First-principles data

SevenNet-0 (machine-learned potential) gives TiNbRu4Al2 in P4/mmm (1/1 superlattice) a volume of 14.5 Å³ per atom.
GGA-PBE predicts that Hf3Ta3Ti2 in Pmmm (1/1 superlattice) has a volume of 19.4 Å³ per atom.
As measured, AlN (P63mc) has a volume of 10.43 Å³/atom (diffraction). r²SCAN predicts that zinc-blende aluminum nitride has a volume of 10.4 Å³ per atom.
As measured, KTaO3 (Pm-3m) has a formation enthalpy of -1408 kJ/mol (perovskite, powder, calorimetry). GGA-PBE predicts that KTaO3 in Pm-3m has a formation energy of -2.66 eV per atom.
PBE+D3(BJ) predicts that a sheet of BiSbSeTe2 (two layers, turned 180°, Te over Te) has a binding energy of the two layers of 0.415 J/m².
MACE-MPA-0 (machine-learned potential) predicts that HfTiZr2N4 in Pmm2 (1/1 superlattice) has a volume of 11.4 Å³ per atom.
PBE+D3(BJ) predicts that a nanosheet of BiSbTe3 (two monolayers in the same orientation, tellurium above tellurium) has a theoretical band gap of 0.63 eV.
LAK predicts that a nanosheet of WS2 (tungsten disulfide) (two monolayers in the same orientation, sulfur above sulfur) has an electron affinity of 3.85 eV.